DFT results

Calculations on sodium tantalum oxide (Na3TaO8) (space group I-42m) with HSE06@PBE yield a theoretical minimum direct band gap of 5.102 eV.

With GGA-PBEsol, we obtain for MgSiN2 (space group P3m1) a theoretical minimum direct band gap of 1.531 eV. When MgSiN2 (Pna21) is measured, the smallest direct gap is 6.35 eV (film, optical transmittance).

Calculations on HfSnS2Se2 (space group P3m1) with HSE06@PBE yield a theoretical minimum direct band gap of 2.107 eV.

With rVV10, we obtain for hexagonal Na3P a theoretical minimum direct band gap of 0.384 eV.

Calculations on La2O2Se (space group P-3m1) (+2% strain applied along the [0001] axis) with LDA yield a theoretical minimum direct band gap of 2.222 eV.

With LDA, we obtain for barium titanium tin oxide (Ba2TiSnO6) (space group Fm-3m) a theoretical minimum direct band gap of 2.675 eV.

With HSE06@PBE, we obtain for CaSrLi8B4O12 (space group P2/m) (applied [001]–[010] shear of +1.5%) a theoretical minimum direct band gap of 6.255 eV.

Calculations on lead zirconium titanium oxide (Pb2ZrTiO6) (space group P4/mmm) (external pressure of 1.5 GPa) with GGA-PBE yield a theoretical minimum direct band gap of 1.551 eV.

Calculations on ordered Hf0.75Zr0.25O2 (space group Pmm2) with HSE06@PBE yield a theoretical minimum direct band gap of 6.512 eV.

Calculations on Al2TaNbO8 (space group Pnc2) (+1.5% biaxial strain in the (100) plane) with r²SCAN yield a theoretical minimum direct band gap of 3.494 eV.

With HSE06@PBE, we obtain for TlAsO4 (space group I-4) a theoretical minimum direct band gap of 3.520 eV.

Calculations on SnSiGeO6 (space group P1) (-4.5% biaxial strain in the (001) plane, other dimensions held) with r²SCAN yield a theoretical minimum direct band gap of 3.880 eV.

With LAK, we obtain for ordered InP0.5As0.5 (space group P-4m2) a theoretical minimum direct band gap of 0.761 eV.

Calculations on BaSrZrTiO6 (space group Pmm2) with HSEsol yield a theoretical minimum direct band gap of 4.330 eV.

With HSE06+D3(BJ), we obtain for lithium bismuth oxide (LiBiO3) (space group R-3c) (external pressure of 4 GPa) a theoretical minimum direct band gap of 1.955 eV. Experiment gives LiBiO3 (Pccn) at ambient pressure an optical gap of 1.7 eV (diffuse reflectance).

Calculations on Al3P2As (space group P3m1) (-1% strain applied along the [0001] axis) with HSE06@PBE yield a theoretical minimum direct band gap of 2.484 eV.

With LDA, we obtain for Sn2ZrHfS4Se4 (space group P3m1) a theoretical minimum direct band gap of 0.851 eV.

Calculations on TiSi5C6 (space group P3m1) with GFN1-xTB (tight binding) yield a theoretical minimum direct band gap of 0.880 eV.

Calculations on CsCl-type CsBr with GGA-PBEsol yield a theoretical minimum direct band gap of 4.425 eV. When it is measured, the band gap is 7.3 eV.

Calculations on magnesium zinc oxide (MgZn5O6) (space group P3m1) (+3% strain applied along the [1-100] axis) with HSE06@PBE yield a theoretical minimum direct band gap of 2.741 eV.

With GW (G0W0 from LDA), we obtain for cubic perovskite ZrSrO3 a theoretical minimum direct band gap of 5.541 eV.

Calculations on rhombohedral CsGeI3 ((11-20) biaxial strain, ε_∥ = +1%, ε_⊥ = 0) with GGA-PBEsol yield a theoretical minimum direct band gap of 0.809 eV. As measured, unstrained CsGeI3 (R3m) has a band gap of 1.53 eV.

With rev-vdW-DF2, we obtain for trigonal Ge2Sb2Te5 (+0.5% strain applied along the [1-100] axis) a theoretical minimum direct band gap of 0.264 eV. In the lab, unstrained Ge2Sb2Te5 (hexagonal, P-3m1) shows an optical gap of 0.5 eV.

With PBE0@PBE, we obtain for a two-dimensional structure of PbSeO3 a theoretical minimum direct band gap of 5.773 eV.